DFT results

We ran rev-vdW-DF2 on Ti2Te2P [R-3m, No. 166] and found that its atomic volume is 22 Å³ per atom.
We ran PBEsol on Al4NP2As [Pmm2, No. 25] and found that its atomic volume is 18 Å³ per atom.
When NiSrH6 [R-3m, No. 166] is calculated with r2SCAN, the atomic volume is 9 Å³ per atom.
We ran r2SCAN on CdCu2GeTe4 [Fmm2, No. 42] and found that its atomic volume is 29 Å³ per atom.
We ran PET-OMAD-S (machine-learned potential) on Cu2SiTe3 [Cc] and found that its atomic volume is 26 Å³ per atom.
When V4AuSiB2 [Amm2] is calculated with r2SCAN, the atomic volume is 12 Å³ per atom.
We ran PET-OMat-S (machine-learned potential) on ZrB12 [Fm-3m] and found that its atomic volume is 8 Å³ per atom. Experimentally, it has a volume of 7.82 Å³/atom (293 K, diffraction).
When palladium(II) oxychloride [I4_1/amd, No. 141] is calculated with HSE06, the atomic volume is 20 Å³ per atom.
When PtRh4Mg5 [P4/mmm, No. 123] is calculated with r2SCAN, the atomic volume is 15 Å³ per atom.
We ran PET-OMAD-S (machine-learned potential) on Pd3C [P6_322, No. 182] and found that its atomic volume is 13 Å³ per atom.
We ran PBEsol on Al9WTi2 [Fmmm, No. 69] and found that its atomic volume is 15 Å³ per atom.
We ran PBEsol on MgPtO3 [R3c] and found that its atomic volume is 10 Å³ per atom.
When W8Ta2Ti [C2/m, No. 12] is calculated with EAM (force field), the atomic volume is 16 Å³ per atom.
When BaCa3Sr4Cd8 [R3m] is calculated with r2SCAN, the atomic volume is 37 Å³ per atom.
When titanium dichloride [C2/m, No. 12] is calculated with HSE06+D3, the atomic volume is 20 Å³ per atom.
We ran r2SCAN on Cu4Pd3 [Fmmm, No. 69] and found that its atomic volume is 13 Å³ per atom.
We ran PBEsol on Al2InAsSb2 [Imm2, No. 44] and found that its atomic volume is 29 Å³ per atom.
We ran PBEsol on Hg3Pb3SeTe5 [Cm, No. 8] and found that its atomic volume is 34 Å³ per atom.
When Sn6Co4Y [I-42m, No. 121] is calculated with PBEsol, the atomic volume is 18 Å³ per atom.
When Co2MoNbTa2 [Fmm2, No. 42] is calculated with PBEsol, the atomic volume is 15 Å³ per atom.
We ran r2SCAN on Sc5RbTe4Se4 [Cm, No. 8] and found that its atomic volume is 29 Å³ per atom.
We ran PBEsol on Hg2CdS3 [Imm2, No. 44] and found that its atomic volume is 25 Å³ per atom.
We ran r2SCAN+rVV10 on Al5Cu4Ni [P4/mmm, No. 123] and found that its atomic volume is 13 Å³ per atom.
We ran rev-vdW-DF2 on AlInGa4SeS5 [Cm] and found that its atomic volume is 23 Å³ per atom.